## monoclinic TiSiN2O [Cm]
DFT (PBEsol) results
ΔE_f: -1.74 eV/atom

## cubic Nb3Cu [Pm-3m], keeping the Zr3Cu lattice
r2SCAN meta-GGA results
computed energy band gap: 0.00 eV

## trigonal GaBBi2 [P3m1]
DFT-LDA results
density of states N(E) averaged over approximately E_F ± 0.2 eV: 0.190 states/eV per atom
average Fermi velocity: 4.592 10⁵ m/s

## Ca3InMnO6 [C2/c]
r2SCAN meta-GGA results
highest spin moment of any atom: 3.670 μ_B

## orthorhombic Ta2O5 [Cmmm], -0.8% [001] uniaxial strain
DFT (PBE) results
distance from O to its farthest first-shell neighbor: 2.229 angstrom
avg. transverse strain ε_T: 0.056 %

## hexagonal CaAl2 [P6/mmm], initial symmetry P6/mmm
vdW-DF-cx results
ΔE_f: -0.32 eV/atom
measured: CaAl2 (Fd-3m): formation enthalpy -100 kJ/mol

## BaPSe3 [P21/c]
DFT (PBE) results
atomic volume: 30.1 Å^3/atom
measured: volume 28.68 Å³/atom (diffraction)

## orthorhombic PbSnO2 [Cmc2_1], under an applied pressure of 3 GPa
r²SCAN+rVV10 results
remark: doubtful: the k-points may have missed a band edge, or a crossing of bands
average electron effective mass: 0.26 m_e

## In3GaSb4 [Cm]
PET-OMat-S (machine-learned potential) results
atomic volume: 34.9 Å^3/atom

## tetragonal AlInMnNi [P4/mmm]
DFT (PBEsol) results
atomic volume: 13.9 Å^3/atom

## HfSn5O6 [P-6]
DFT (PBE) results
remark: doubtful: it includes the strain energy of another functional's geometry
ΔE_f: -1.35 eV/atom

## As6SSe4Te4, atomically thin sheet, keeping the Sb6SSe4Te4 lattice
DFT-LDA results
remark: doubtful: a control may not isolate what it is meant to, or may not be quite as described
computed energy band gap: 0.90 eV

## trigonal SnSi5C6 [P3m1]
optB86b-vdW results
reciprocal of the direction-averaged inverse hole effective mass: 0.622 m_e

## monoclinic YLuTa2O8 [P2]
HSE06@PBE results
computed energy band gap: 6.04 eV

## monoclinic GaAlO3, under biaxial strain of +3.6% in the (010) plane, other dimensions fixed
MACE-MPA-0+D3(BJ) (machine-learned potential) results
remark: without LO-TO splitting
highest optical phonon frequency at Γ: 709 cm-1

## rhombohedral InGa2AlO6 [R3], +1% [0001] uniaxial strain
HSE06@PBE results
computed lowest direct bandgap: 4.041 eV